Q: What does PBE+U give for Eu2Cu3Ga5 (P-4m2)?
A: The atomic volume is 19.6 A^3/atom.

Q: What does DFT-LDA give for layered perovskite MoO4Sr2?
A: The atomic volume is 13.5 A^3/atom.

Q: What does rev-vdW-DF2 give for AgBiClN (R3m) (pressurized to 2 GPa)?
A: The atomic volume is 19.0 A^3/atom.

Task: estimate the GFN1-xTB (tight binding) result for Ge3Si (Cm).
Answer: atomic volume 23.7 A^3/atom

Q: What does GGA-PBEsol give for Cd (Fm-3m)?
A: The atomic volume is 20.7 A^3/atom.
Experiment gives Cd (P63/mmc) a volume of 21.59 Å³/atom (diffraction).

Task: estimate the WC result for FISr (P4/nmm).
Answer: atomic volume 26.0 A^3/atom

Q: What does r²SCAN give for Ta2NbCo9 (P-3m1) (+3% uniaxial strain along [11-20])?
A: The atomic volume is 11.9 A^3/atom.

Q: What does PBE+U give for CuF7MnNa2 (Imma)?
A: The atomic volume is 13.3 A^3/atom.